First-principles data

ZnSe (zinc selenide)
functional: SCAN
mean atomic volume: 22 Å3/atom
measured: volume 22.76 Å³/atom (diffraction)

Nb4N (Pm-3m)
functional: DFT-PBEsol
mean atomic volume: 15 Å3/atom

BeHgZn2Te4 (C2), (001)-plane biaxial strain: +1.6%
functional: PBE+D3(BJ)
remark: doubtful: the cell isn't fully relaxed
reciprocal of the direction-averaged inverse hole effective mass: 0.188 m_0
E(ε) − E(0): 4.473 meV per atom
⟨σ∥⟩ (tension positive): 1.331 GPa

argutite (germanium dioxide), relaxed from the Pnnm structure
functional: GLLB-SC
calculated energy band gap: 3.4 eV
measured: band gap 4.68 eV (rutile)

Al3B5N8 (P3m1), at 1 GPa
functional: r2SCAN+D3(BJ)
lattice parameter a: 2.620 angstrom
unit cell dimension c: 26.44 angstrom
calculated density: 2.611 g/cc
average nearest-neighbor distance: 1.624 angstrom
shortest Al–neighbor distance in the first coordination shell: 1.653 angstrom
maximum distance from Al to its first-shell neighbors: 2.030 angstrom

Ba2Si (dibarium silicide) (Fm-3m)
functional: DFT-r2SCAN
Voigt-Reuss-Hill Poisson ratio ν_VRH: 0.277
longitudinal sound speed in the polycrystalline material: 3.144 km/s
aggregate shear-wave velocity VS: 1.746 km/s
Debye temperature from elastic constants: 165.2 K

Nb4C3N (Pm-3m)
functional: PET-OMAD-S (machine-learned potential)
mean atomic volume: 11 Å3/atom

SnGeSi6 (Pm)
functional: GFN1-xTB (tight binding)
mean atomic volume: 23 Å3/atom

MgCdAlGa3S8 (R3m)
functional: MACE-MPA-0 (machine-learned potential)
E_f: -0.8 eV atom⁻¹

In4Se3S (P3m1)
functional: GW (G0W0 from PBE)
calculated direct band gap: 1.069 eV

BiInSe2Te (R3m)
functional: PBE+D3(BJ)
conduction-band effective mass: 0.19 m_0

MoVS4 (P-6m2), (0001)-plane biaxial strain: -3.6%
functional: PBE+D3(BJ)
magnetic moment: 0.1 μ_B/atom

stannite copper manganese tin sulfide, +1.5% [100] uniaxial strain
functional: DFT (LDA)
DOS within ~0.2 eV of EF: 0.169 states/eV per atom
spin polarization ratio near the Fermi energy: 20.31 %
max. atomic spin moment ms: 3.911 Bohr magnetons
measured: Cu2MnSnS4 (I-42m): ordered moment 4.28 μB (for Mn, at 2 K, by neutron diffraction, on a single crystal)

AsSi2TaO8 (I-4m2)
functional: HSE06@PBE
calculated energy band gap: 3.7 eV

GdZn2 (P6/mmm), at 3 GPa
functional: DFT-PBEsol
average Fermi velocity: 4.160 10⁵ m/s
spin polarization ratio near the Fermi energy: 12.95 %
max. atomic spin moment ms: 7.070 Bohr magnetons

PtPdSi2 (Pmc21), +1.5% [010] uniaxial strain
functional: LAK
DOS within ~0.2 eV of EF: 0.239 states/eV per atom

SnPbSi4Ge6 (C222)
functional: DFT-PBE
mean atomic volume: 25 Å3/atom

W2S3Se (Cm), at 4 GPa
functional: DFT-PBE
remark: doubtful
conduction-band effective mass: 0.45 m_0

Ga4PAs2Sb (Pmm2)
functional: DFT-PBEsol
remark: doubtful: the gap is so narrow that the bands may be inverted
conduction-band effective mass: 0.03 m_0

Co2Ni2PtSi3 (Pm)
functional: DFT-PBE
mean atomic volume: 12 Å3/atom

SiGe (Pmma), +5.4% shear strain between [010] and [100]
functional: GFN1-xTB (tight binding)
lowest optical-branch frequency at the BZ center (negative for an imaginary mode): 83.07 1/cm

In3Ga2Al2P7 (R3m), (10-10)-plane biaxial strain: +2.4%
functional: DFT-PBE
reciprocal of the direction-averaged inverse hole effective mass: 0.223 m_0

Na2PtH4 (I4/mmm), (100)-plane biaxial strain: -3%
functional: DFT-PBEsol
calculated energy band gap: 2.1 eV

PbZnS2 (P3m1)
functional: DFT (LDA)
E_f: -0.6 eV atom⁻¹